DFT results

Formula & Symmetry & System & Theory & Remark & Result & measured \\
\hline
Pb3S2Se (10-10) surface & #164 & 7.3 Å slab & HSE03 & - & EA 4.03 eV & - \\
ε-hafnium(II) hydride & - & - & optB88-vdW & - & DOS within ~0.2 eV of EF 0.165 states/eV per atom & - \\
GaBi & P4/nmm & (001) surface, 4.7 Å film & SCAN & - & work function Φ 4.94 eV & - \\
AuGaAl & R-3m & (11-20) surface, 6.4 Å film & DFT (PBEsol) & - & work function Φ 4.58 eV & - \\
InGa3S4 & #156 & neutral vacant S site (Va(S)) (site 3 of 4), 32-site supercell, all Δμ = 0 relative to the elemental phases & MACE-MPA-0+D3(BJ) (machine-learned potential) & - & defect formation enthalpy ΔHf 3.14 eV & - \\
ZrPtSi2 & Pmn21 & (100) surface, 6.1 Å film & WC & - & DOS within ~0.2 eV of EF 0.500 states/eV per atom & - \\
zinc-blende SiGe (110) surface & #216 & film thickness: 3.9 Å, termination: H & HSE06@PBE & - & theoretical bandgap 2.86 eV & Si0.5Ge0.5 (alloy, amorphous): optical gap = 1.45 eV (film, hydrogenated a-Si,Ge:H, about 50 at.% Ge, glow discharge, Tauc plot) \\
Fe3Ge & Pm-3m & - & DFT (PBEsol) & - & lattice parameter a 3.584 Å & a = 3.66 Å (cubic L1_2 (ε1)) \\
InGa3N4 & #31 & Sn substituting for Ga (Sn(Ga)) (site 3 of 3), with 16.7% tin & DFT (PBEsol) & - & lattice parameter a 3.306 Å; b lattice parameter 11.58 Å; length of lattice vector c 5.419 Å; ⟨d⟩ from the doped site to its 4 NNs 2.115 Å; ΔV_atom/V_atom 5.452 % & - \\
InGaNSb (11-20) surface & #156 & 5.8 Å slab & DFT (PBE) & - & theoretical bandgap 0.00 eV & - \\
fcc Fe & Fm-3m & (001) surface, 14.0 Å film & DFT (PBEsol) & not the ground state & work function Φ 4.53 eV & Fe (γ, Fm-3m): work function = 4.31 eV (thermionic) \\
Mg2Cd3Te5 & #8 & - & DFT (PBEsol) & - & lattice parameter a 7.935 Å; b lattice parameter 4.582 Å; length of lattice vector c 18.82 Å & - \\
CuZr & #166 & - & DFT-LDA & - & theoretical bandgap 0.00 eV & - \\
Ge3Si5 & #25 & neutral vacant Ge site (Va(Ge)) (site 1 of 2), biaxially strained by +1.5% in the (001) plane, cell of 32 atoms & DFT (PBEsol) & - & mean outward NN displacement Δr around the defect -0.249 Å; greatest distance moved by any host atom 0.286 Å & - \\
Ru2GeSi & P21 & (100) surface, 14.3 Å film & DFT (PBEsol) & - & average nearest-neighbor distance ⟨dNN⟩ 2.422 Å; z_max − z_min of the slab's atomic positions 12.79 Å; closest atom–atom distance 2.374 Å & - \\
RhNiAs & P4/nmm & (100) surface, 12.4 Å film & r2SCAN meta-GGA & - & surface energy 1.66 J m⁻² & - \\
BiSb3Se2Te3S & - & sheet & HSE06@PBE & doubtful & EA 4.15 eV & - \\
α-germanium(II) sulfide & - & sheet, 4-layer stack & rev-vdW-DF2 & - & VBM depth below vacuum 5.10 eV & GeS (orthorhombic (GeS-type, Pnma)): ionisation energy = 5.7 eV (photoemission) \\
Pd & - & (001) film, about 10 Å thick, with Cu for the outermost Pd & DFT (PBE) & - & average nearest-neighbor distance ⟨dNN⟩ 2.635 Å; vertical distance between the top and bottom atoms 7.400 Å; substituent–host NN distance in the slab 2.598 Å & - \\
Hf3Si3N8 & #146 & neutral vacant N site (Va(N)) (next to 1 Si), 28-site supercell, all Δμ = 0 relative to the elemental phases & WC & doubtful: it includes the strain energy of another functional's geometry & defect formation enthalpy ΔHf 3.91 eV & - \\
Sn3PbS4 & #221 & - & SevenNet-l3i5 (machine-learned potential) & - & heat of formation -0.44 eV atom⁻¹ & - \\
In2GaS4 & #156 & neutral vacant S site (Va(S)) (next to 3 In), 28-site supercell, all Δμ = 0 relative to the elemental phases & r²SCAN+D3(BJ) & - & defect formation enthalpy ΔHf 0.27 eV & - \\
Ga4Sb3As & #215 & - & DFT (PBEsol) & - & longitudinal wave velocity of the polycrystalline aggregate 4.220 km/s; aggregate shear-wave velocity VS 2.430 km/s; θD from elastic constants 267.8 K & - \\
Sc2SeTe2 & #166 & sheet, 1-layer-thick film & optB88-vdW & - & VBM depth below vacuum 5.28 eV & - \\